MoO$_3$-II (P2$_1$/m), Pt$_{Mo}$, 12.5% Pt substitution
functional: EV93
cell spin magnetic moment: 2 μB
largest local spin magnetic moment μ$_{spin}$: 0.826 μB

HfSe$_3$ (P2$_1$/m), W$_{Se}$ (site 1 of 3), on 1 of 24 sublattice sites
functional: r2SCAN+D3(BJ)+SOC
remark: doubtful: it includes the strain energy of another functional's geometry
substitutional energy: 2.0 eV

BaZnIn$_3$ (I4mm)
functional: MS-PBEl
DOS within ~0.4 eV of E$_F$: 0.362 states/eV per atom

Ag$_2$GeSbS$_4$ (Pmn2$_1$)
functional: PBEsol
DOS within ~0.4 eV of E$_F$: 0.221 states/eV per atom

IrCo$_5$ (Cm), Ir$_{Co}^{0}$ (site 4 of 5), 36-atom cell, Co-rich growth conditions
functional: PET-OMat-S (machine-learned potential)
energy of formation: 0.0 eV

Zr$_5$Pb$_3$Se (P6$_3$/mcm), Pb$_{i}^{0}$, 36-atom cell, chemical potentials of the pure elements
functional: LDA
remark: doubtful: it includes the strain energy of another functional's geometry
energy of formation: 4.4 eV

Co$_4$NiAl$_5$ (110) (P4/mmm), 6.0 Å thick
functional: MEAM (force field)
surface formation energy: 1.6 J/m2

NiCr2TiO6 (R3), Bi substituting for Ti, 1 in 4
functional: evGW0@r2SCAN
calculated widest band gap in the vicinity of the Fermi level: 1.520 eV
calculated occupied-unoccupied gap: 1.464 eV

SrTl2SnCl6 (R3), neutral Tl vacancy (site 2 of 2), 30-atom cell, from the pure elements
functional: SevenNet-l3i5 (machine-learned potential)
energy of formation: 1.2 eV

KNa$_2$VO$_4$, slab cut parallel to the (100) plane, approximately 14 Å thick, indexed in the ordered unit cell, with S on the outermost O sites
functional: HSE12
electron affinity χ: 3.7 eV

zircon ScVO$_4$ (110), 4.8 Å thick
functional: HSE06
calculated minimum direct band gap: 4.404 eV
experiment: bulk ScVO4 (I41/amd): optical gap 3.49 eV (77 K, lowest band of the luminescence excitation spectrum)

Ba$_2$LaTaO$_6$ (R$\bar{3}$), Ac$_{Ba}$, on 1 of 8 sublattice sites
functional: r2SCAN+rVV10+SOC
substitutional energy: 0.8 eV

InGaP2 (R-3m), (11-20) surface, 4.0 Å film
functional: WC
remark: doubtful: it includes the strain energy of another functional's geometry
surface formation energy: 0.7 J/m2

AgAlS2 (P3m1), Na substituting for Ag, 11.1% Na
functional: HSE06
calculated widest band gap in the vicinity of the Fermi level: 2.868 eV
calculated occupied-unoccupied gap: 2.868 eV
experiment: undoped AgAlS2 (I-42d): band gap 3.13 eV (single crystal, room-temperature gap)

InAl2N3 (Imm2), (100) surface, 9.6 Å film
functional: HISS
ionization energy: 6.4 eV

Zr$_3$NbTi$_2$Ge$_4$ (Amm2)
functional: WC
DOS within ~0.4 eV of E$_F$: 0.770 states/eV per atom